{"compound": "Cs5P5Se12", "space_group": "P-4, No. 81", "method": "vdW-DF-cx", "E_f [eV per atom]": -0.63}
{"compound": "MnSiO3", "space_group": "P21/c", "method": "r2SCAN+rVV10", "E_f [eV per atom]": -2.64, "measured": "MnSiO3 (P-1): formation enthalpy = -1320.5 kJ/mol, or -2.7372 eV/atom (298 K)"}
{"compound": "cubic Sc2O3", "method": "vdW-DF2", "mean atomic volume [Å3/atom]": 12.6, "measured": "volume = 11.96 Å³/atom (diffraction)"}
{"compound": "orthorhombic Ta3N5", "method": "PBE", "remark": "the highest polar mode's", "νTO(Γ) [1/cm]": 822}
{"compound": "B1 YS", "method": "vdW-DF-cx", "E_f [eV per atom]": -2.18}
{"compound": "cubic Laves phase LaAl2", "space_group": "Fd-3m, No. 227", "method": "BEEF-vdW", "elastic stiffness coefficient c33 [GPa]": 143, "elastic stiffness coefficient c44 [GPa]": 43.5, "elastic stiffness coefficient c66 [GPa]": 43.5}
{"compound": "Tl2Ba2CaCu2O8", "space_group": "I4/mmm", "method": "optB88-vdW", "mean atomic volume [Å3/atom]": 14.9, "measured": "volume = 14.52 Å³/atom (diffraction)"}
{"compound": "A15 Nb3Sn", "space_group": "Pm-3n, No. 223", "method": "rev-vdW-DF2", "G_iso [GPa]": 32.9, "isotropic Young's modulus [GPa]": 92.7, "Poisson's ratio (polycrystalline average)": 0.410, "elastic stiffness coefficient c11 [GPa]": 228, "elastic stiffness coefficient c12 [GPa]": 143, "elastic stiffness coefficient c13 [GPa]": 143, "measured": "Young's modulus = 130 GPa (A15, polycrystal, 300 K, reacted layer, about 1-2 at.% Cu, slightly Sn-poor, vibrating reed), C11 = 253.8 GPa (single crystal, 300 K, 24.5 at.% Sn, ultrasonic), C12 = 112.4 GPa (single crystal, 300 K, ultrasonic velocity)"}
{"compound": "fluorite-type AuGa2", "method": "r2SCANh", "G_iso [GPa]": 19.6, "isotropic Young's modulus [GPa]": 54.7, "Poisson's ratio (polycrystalline average)": 0.398, "elastic stiffness coefficient c11 [GPa]": 104, "elastic stiffness coefficient c12 [GPa]": 81.4, "elastic stiffness coefficient c13 [GPa]": 81.4}
{"compound": "NiAs-type PtPb", "method": "B3LYP", "mean atomic volume [Å3/atom]": 23.8, "measured": "volume = 21.49 Å³/atom (diffraction)"}
{"compound": "Cs2TeI6", "space_group": "Fm-3m, No. 225", "method": "vdW-DF-cx", "mean atomic volume [Å3/atom]": 43.6}
{"compound": "CuAu-type NbIr", "method": "PBE", "elastic stiffness coefficient c33 [GPa]": 440, "elastic stiffness coefficient c44 [GPa]": 133, "elastic stiffness coefficient c66 [GPa]": 49.1}
{"compound": "Pb2Nb2O3(SeO3)4", "space_group": "C2/c, No. 15", "method": "BLYP", "computed smallest direct gap [eV]": 2.92}
{"compound": "bixbyite Y2O3", "method": "HSEsol", "mean atomic volume [Å3/atom]": 14.5, "measured": "volume = 14.81 Å³/atom (diffraction)"}
{"compound": "CdSnP2 chalcopyrite", "method": "HSE06, corrected for spin-orbit coupling", "E_f [eV per atom]": -0.16, "measured": "formation enthalpy = -89.8 kJ/mol"}
{"compound": "tetragonal CaWO4", "method": "LAK", "P-wave velocity [km/s]": 4.91, "S-wave velocity VS [km/s]": 2.64, "TD [K]": 370, "measured": "longitudinal speed of sound = 4.553 km/s (tetragonal, 295 K, Hill average of single-crystal elastic constants), transverse speed of sound = 2.465 km/s (tetragonal, 295 K, Hill average of measured adiabatic single-crystal elastic constants), Debye temperature = 246.5 K (from elastic constants extrapolated to 0 K, counting 2 ions (Ca, WO4) per formula unit)"}